Calculated properties

With DFT (r2SCAN), we obtain for Li₂EuSiO₄ in P3₁21 (remark: without LO-TO splitting) a maximum zone-center phonon frequency (no LO-TO splitting) of 948 1/cm.
With DFT (r2SCAN), we obtain for Cs₂Al₂O(AsO₄)₂ in P-1 (remark: without LO-TO splitting) a maximum zone-center phonon frequency (no LO-TO splitting) of 1050 1/cm.
Calculations on RbMgRhF₆ in Imma with DFT (r2SCAN) (remark: has imaginary modes; without LO-TO splitting) yield a maximum zone-center phonon frequency (no LO-TO splitting) of 589 1/cm.
Calculations on tetragonal CsPb₂Cl₅ in I4/mcm with r2SCAN+rVV10 (remark: without LO-TO splitting) yield a maximum zone-center phonon frequency (no LO-TO splitting) of 220 1/cm.
With DFT (r2SCAN), we obtain for monoclinic Ga2S3 in Cc (remark: without LO-TO splitting) a maximum zone-center phonon frequency (no LO-TO splitting) of 405 1/cm. In experiments on Ga2S3 (Cc), the highest zone-centre phonon is 411 cm⁻¹ (powder, infrared spectroscopy).
Calculations on CuCrO2 in P63/mmc with r2SCAN+U (remark: without LO-TO splitting) yield a maximum zone-center phonon frequency (no LO-TO splitting) of 745 1/cm. Experiment gives CuCrO2 (3-layer polytype, R-3m) a highest zone-centre phonon of 702.7 cm⁻¹ (powder, Raman).
With DFT (r2SCAN), we obtain for CaBi₄O₉ in P2/c (remark: without LO-TO splitting) a maximum zone-center phonon frequency (no LO-TO splitting) of 624 1/cm.
With DFT (r2SCAN), we obtain for KCN7 in P21/c (remark: without LO-TO splitting) a maximum zone-center phonon frequency (no LO-TO splitting) of 2257 1/cm.
Calculations on Ba3Hf2ZrO9 in P-3m1 with DFT (r2SCAN) (remark: without LO-TO splitting) yield a maximum zone-center phonon frequency (no LO-TO splitting) of 791 1/cm.
With r2SCAN+rVV10, we obtain for MgAl₂S₄ in R-3m (remark: without LO-TO splitting) a maximum zone-center phonon frequency (no LO-TO splitting) of 597 1/cm.
Calculations on Cs2RuO4 in Pnma with DFT (r2SCAN) (remark: without LO-TO splitting) yield a maximum zone-center phonon frequency (no LO-TO splitting) of 846 1/cm.
Calculations on Mg₃Ga₂Se₆ in R3 with r2SCAN+rVV10 (remark: without LO-TO splitting) yield a maximum zone-center phonon frequency (no LO-TO splitting) of 348 1/cm.
Calculations on SrCaCoF₆ in P-31c with r2SCAN+U (remark: without LO-TO splitting) yield a maximum zone-center phonon frequency (no LO-TO splitting) of 458 1/cm.
Calculations on Cu2ZnGeTe2S2 in Fmm2 with DFT (r2SCAN) (remark: without LO-TO splitting) yield a maximum zone-center phonon frequency (no LO-TO splitting) of 303 1/cm.
Calculations on InSnSe in P-3m1 with r2SCAN+rVV10 (remark: without LO-TO splitting) yield a maximum zone-center phonon frequency (no LO-TO splitting) of 209 1/cm.
Calculations on Ca₂MnAs₂ in Ibam with DFT (r2SCAN) (remark: without LO-TO splitting) yield a maximum zone-center phonon frequency (no LO-TO splitting) of 251 1/cm.
With DFT (r2SCAN), we obtain for K₂NaRuF₆ in P2₁/c (remark: without LO-TO splitting) a maximum zone-center phonon frequency (no LO-TO splitting) of 566 1/cm.
With r2SCAN+rVV10, we obtain for Mg2Al2Te2Se3 in P-3m1 (remark: without LO-TO splitting) a maximum zone-center phonon frequency (no LO-TO splitting) of 469 1/cm.
Calculations on AgPdGaO₄ in Imma with DFT (r2SCAN) (remark: without LO-TO splitting) yield a maximum zone-center phonon frequency (no LO-TO splitting) of 642 1/cm.
With DFT (r2SCAN), we obtain for TiGeSi in C2/c (remark: without LO-TO splitting) a maximum zone-center phonon frequency (no LO-TO splitting) of 379 1/cm.
With r2SCAN+rVV10, we obtain for Ag₃SbSe₄ in I-42m (remark: has imaginary modes; without LO-TO splitting) a maximum zone-center phonon frequency (no LO-TO splitting) of 228 1/cm.
Calculations on ZrIn₃ in I4/mmm with DFT (r2SCAN) (remark: without LO-TO splitting) yield a maximum zone-center phonon frequency (no LO-TO splitting) of 185 1/cm.
With DFT (r2SCAN), we obtain for BaMg₂OsH₈ in P4₂/mmc (remark: has imaginary modes; without LO-TO splitting) a maximum zone-center phonon frequency (no LO-TO splitting) of 2077 1/cm.
With DFT (r2SCAN), we obtain for HoWB4 in Pbam (remark: without LO-TO splitting) a maximum zone-center phonon frequency (no LO-TO splitting) of 892 1/cm.
Calculations on MgGa5O8 in F-43m with DFT (r2SCAN) (remark: has imaginary modes; without LO-TO splitting) yield a maximum zone-center phonon frequency (no LO-TO splitting) of 668 1/cm.
With DFT (r2SCAN), we obtain for Ag₂Zn(CO₃)₂ in R-3 (remark: without LO-TO splitting) a maximum zone-center phonon frequency (no LO-TO splitting) of 1375 1/cm.
With r2SCAN+U, we obtain for Ag₃NiF₆ in P2₁/c (remark: without LO-TO splitting) a maximum zone-center phonon frequency (no LO-TO splitting) of 441 1/cm.
With DFT (r2SCAN), we obtain for Cu₂Ga₂SeS₃ in C2 (remark: without LO-TO splitting) a maximum zone-center phonon frequency (no LO-TO splitting) of 350 1/cm.
Calculations on wurtzite-stannite Cu₂ZnGeS₄ with DFT (r2SCAN) (remark: without LO-TO splitting) yield a maximum zone-center phonon frequency (no LO-TO splitting) of 385 1/cm.
Calculations on MoO₂Te in P-1 with r2SCAN+U (remark: without LO-TO splitting) yield a maximum zone-center phonon frequency (no LO-TO splitting) of 522 1/cm.
With DFT (r2SCAN), we obtain for double perovskite LiNd₂IrO₆ (remark: without LO-TO splitting) a maximum zone-center phonon frequency (no LO-TO splitting) of 685 1/cm.
Calculations on CrVW₂O₈ in Cmmm with r2SCAN+U (remark: has imaginary modes; without LO-TO splitting) yield a maximum zone-center phonon frequency (no LO-TO splitting) of 819 1/cm.